DFT results

When Ga2PAs [Pm] (ordered Pm structure with 56% unlike-atom pairs) is calculated with GFN1-xTB (tight binding), the volume is 23 A^3/atom.
We ran PBE0@PBE on InGa5N6 [P3m1] and found that its computed smallest direct gap is 2.613 eV.
We ran MACE-MPA-0 (machine-learned potential) on ZrSiN2 [P4/mmm] and found that its single-crystal elastic constant C44 is 4.61 GPa and its Poisson's ratio νH in the Hill approximation is 0.404.
We ran PET-OMAD-S (machine-learned potential) on Mg2ZnO3 [P-3m1] and found that its volume is 11 A^3/atom.
When WO2Cl2 [Pmc21] (-1% [100] uniaxial strain) is calculated with r2SCAN+rVV10, the computed smallest direct gap is 2.153 eV. In experiments on unstrained WO2Cl2 (Cc), the band gap is 2.8 eV (UV-vis diffuse reflectance).
When Ba2YCu3O8 [P4/mmm] is calculated with r2SCAN, the lattice constant a is 3.880 angstrom, the c is 11.42 angstrom, the mass density is 6.586 g/cc, the ⟨dNN⟩ is 2.103 angstrom, the distance from oxygen to the closest atom in its first coordination shell is 1.940 angstrom and the first-shell O bond distance (max.) is 2.008 angstrom.
We ran PET-OMat-S (machine-learned potential) on TiRuNi2Si8 [Cmmm] and found that its volume is 14 A^3/atom.
We ran PBE on CdMgSn2O6 [R3] (under biaxial strain of +2.4% in the (11-20) plane) (remark: doubtful) and found that its directionally averaged hole effective mass (harmonic mean) is 2.294 m0.
When LiNiZr2F11 [C2/m] is calculated with r2SCAN, the magnetic moment is 0.1 Bohr magnetons per atom.
We ran SevenNet-l3i5 (machine-learned potential) on PtNi3Ge2Si2 [Pm] and found that its volume is 14 A^3/atom.
When PtNiGe2 [P21/m] (under biaxial strain of -1.5% in the (001) plane) is calculated with optB88-vdW, the density of electronic states g(E) within roughly 0.2 eV on either side of the Fermi level is 0.394 states/eV per atom, the E_strained − E_unstrained is 4.165 meV/atom and the average in-plane stress (tensile positive) is -2.931 GPa.
We ran r2SCAN on InLu3O6 [Pm] and found that its mass density is 8.690 g/cc, its ⟨dNN⟩ is 2.146 angstrom, its lattice constant a is 6.218 angstrom, its length of lattice vector b is 3.604 angstrom, its c is 6.606 angstrom and its conventional-cell β is 108.3 degrees.